Benchmark for La2MgRhO6 (P21/c)

### Volume
| source | value | notes |
|---|---|---|
| PBE | 12.6 Å³/atom | calculated |
| PBEsol | 12.1 Å³/atom | calculated |
| r2SCAN | 12.3 Å³/atom | calculated |
| PET-OMat-S (machine-learned potential) | 12.58 Å³/atom | calculated |
| measured | 12.37 Å³/atom | diffraction |